Simulation summary

orthorhombic Ca5Ga2N4 [Cmce] by r²SCAN => bulk modulus 75 GPa
rhombohedral Y4Mg3Tl(01-18) [R-3m] by r²SCAN => surface energy 1.03 J/m2
monoclinic Li3PaS4(100) [P2/c] by r²SCAN (remark: may be polar) => surface energy 1.15 J/m2
agmantinite (Ag2MnSnS4) by r²SCAN => shear modulus 14 GPa, Young's modulus 40 GPa
tetragonal EuScGe [I4/mmm] by r²SCAN => density 5.82 g/cm³, energy above competing phases 16 meV/atom, cohesive energy 4.11 eV/atom, states at Fermi level 0.34 per eV per atom
monoclinic C7H4OClF(10-1) [P2_1/c] by r²SCAN+rVV10 => ionization energy 6.82 eV
NaCrSi2O6 [C2/c], (11-1) surface by r²SCAN+U => surface energy 1.30 J/m2
orthorhombic BaYAgTe3 [Cmcm] by G0W0 from HSE06 with spin-orbit coupling => inversion energy by G0W0 (negative if inverted) 1.96 eV, margin of the class by G0W0 1.96 eV
monoclinic CuV5O12 [C2] by HSE => formation energy -2.28 eV/atom
MnGa2 [P4/mmm] by r²SCAN+DMFT at 600 K with a fixed double counting, paramagnetic => paramagnet's gap by DMFT 0.0 eV, largest instantaneous local moment along one axis by DMFT 2.99 μB, paramagnet's largest lasting local moment along one axis by DMFT 2.53 μB
monoclinic Zn3TeSe2 [Cc] by HSEsol => formation energy -0.76 eV/atom
zinc-blende beryllium sulfide [F-43m] by r²SCAN+rVV10 => net magnetic moment 0.00 μB/atom
chalcopyrite copper aluminum ditelluride by AFQMC on cohesion (with the RPA's size correction) => cohesive energy by AFQMC 3.466 eV per atom, share of the cohesive energy that comes from correlation 46 %
LiGe3SbTe5 [R3m], (0001) surface by r²SCAN+rVV10 (remark: may be polar) => surface energy 0.52 J/m2
orthorhombic Th2NiZnGe2 [Pmm2] by r²SCAN => density 9.69 g/cm³, energy above competing phases -6 meV/atom, cohesive energy 5.05 eV/atom, states at Fermi level 0.62 per eV per atom
tetragonal spinel copper chromite by r²SCAN+U => largest atomic moment 2.42 μB, magnetisation 0.82 T, lead of parallel spins over the best other order -89.7 meV per magnetic atom; vs measured: ordered moment 2.61 μB (for Cr, the total of its ferrimagnetic and antiferromagnetic components, at 2 K, by neutron diffraction, on a powder), saturation moment per atom 0.071 μB (tetragonal spinel (c/a < 1), approximate)